DFT results

Within HSE06, Cs2SnCl5Br [I4mm] is found to have a formation energy of -1.6 eV/atom.
the yttrium nickel aluminum germanide Y$_{2}$Ni$_{4}$AlGe$_{3}$ [P$\bar{4}$m2, tetragonal] (ε_[100] = -3%, uniaxial) was studied in r²SCAN+rVV10, where its average DOS within approximately ±0.2 eV of the Fermi level equals 0.605 states/eV per atom.
Ti$_{6}$W$_{5}$Ru intermetallic [Immm, orthorhombic] was studied in PBEsol, where its mean atomic volume equals 15 Å³/atom.
the titanium silicide TiSi [Cmmm, orthorhombic] (ε_[001] = +0.5%, uniaxial) was studied in PBEsol+DMFT, where its largest lasting magnetic moment of any d shell in the paramagnetic regime equals 0.092 μ_B, its highest instantaneous on-site magnetic moment of the d electrons equals 1.616 μ_B and its QP mass enhancement equals 1.134.
Within PET-OMat-S (machine-learned potential), ZnY2Pd3 [P4/mmm] is found to have a mean atomic volume of 19 Å³/atom.
Within AM05, Ba2TiSnO6 [Fm-3m] (-0.75% biaxial strain in the (001) plane) is found to have a mean atomic volume of 13 Å³/atom.
Within LDA, the magnesium lanthanum silver silicide MgLaAgSi$_{2}$ [I$\bar{4}$m2, tetragonal] is found to have a mean atomic volume of 19 Å³/atom.
Within r²SCAN, the zirconium chromium arsenide ZrCrAs [Pnma, orthorhombic] is found to have a net magnetic moment μ of 0.0 Bohr magnetons per atom.
the francium bismuth antimonide Fr$_{9}$Bi$_{2}$Sb [Immm, orthorhombic] (biaxially strained by -0.75% in the (010) plane) was studied in HISS+SOC, where its calculated bandgap equals 0.0 eV.
Within PET-OMat-S (machine-learned potential), LaBrClI [P-1] is found to have a mean atomic volume of 33 Å³/atom.
Within r²SCAN, Sr$_{2}$In$_{6}$Ga intermetallic [P$\bar{3}$m1, trigonal] (cell parameters taken from Sr$_{2}$In$_{6}$Sn) (remark: doubtful) is found to have an average DOS within approximately ±0.2 eV of the Fermi level of 0.392 states/eV per atom.
La3TiO [Pm-3m] was studied in HSE06 (remark: doubtful: it includes the strain energy of another functional's geometry), where its formation energy equals -0.9 eV/atom.
Fe$_{5}$PtCoNi$_{3}$ intermetallic [P4mm, tetragonal] (+1.6% biaxial strain in (001), no Poisson relaxation) was studied in r²SCAN, where its calculated bandgap equals 0.0 eV.
VSiO$_{2}$ [R$\bar{3}$m, rhombohedral] was studied in PBEsol, where its average DOS within approximately ±0.2 eV of the Fermi level equals 0.634 states/eV per atom and its mean Fermi velocity ⟨v$_{F}$⟩ equals 3.616 10⁵ m/s.
the calcium zirconium oxide Ca$_{2}$ZrO$_{4}$ [I4/mmm, tetragonal] was studied in HSE06, where its formation energy equals -3.2 eV/atom.
the lead zirconium oxide PbZrO$_{3}$ [R$\bar{3}$c, rhombohedral] (shear strain of +3% between the [1$\bar{1}$00] and [0001] directions) was studied in WC, where its calculated bandgap equals 2.4 eV.
MgHgZnSe3 [Imm2] was studied in r²SCAN, where its formation energy equals -0.8 eV/atom.
the nickel tin antimonide Ni$_{3}$Sn$_{2}$Sb [P4/mmm, tetragonal] was studied in PET-OMat-S (machine-learned potential), where its lowest q = 0 optical phonon frequency ν$_{opt}$ (minus sign if imaginary) equals -48.17 1/cm.
Within r²SCAN, Al$_{4}$AsSb$_{3}$ [Amm2, orthorhombic] is found to have a ΔE relative to the I$\bar{4}$2m configuration of 13.98 meV atom⁻¹.
Within r²SCAN, the francium cadmium phosphide Fr$_{4}$CdP$_{2}$ [R$\bar{3}$m, rhombohedral] is found to have a compression modulus of 13 GPa.
Within r²SCAN+D3(BJ), the bismuth telluride Bi$_{8}$Te$_{3}$ [R$\bar{3}$m, rhombohedral] (ε_[0001] = -2%, uniaxial) is found to have an energy relative to the unstrained structure of 1.189 meV atom⁻¹ and an axial stress under uniaxial loading (tensile positive) of -0.550 GPa.
the iridium rhodium silicide IrRhSi$_{2}$ [P2$_{1}$/m, monoclinic] (biaxially strained by -0.5% in the (010) plane) was studied in SCAN (remark: doubtful: the average over energy may be far from the value at the Fermi level itself, and can even change the other way), where its average DOS within approximately ±0.2 eV of the Fermi level equals 0.335 states/eV per atom.
La$_{4}$Zn$_{2}$Al intermetallic [R$\bar{3}$m, rhombohedral] was studied in r²SCAN, where its formation energy equals -0.2 eV/atom.
the titanium antimonide TiSb [P2$_{1}$3, cubic] was studied in r²SCAN, where its mean atomic volume equals 20 Å³/atom. When TiSb (P63/mmc) is measured, the volume is 22.91 Å³/atom (diffraction).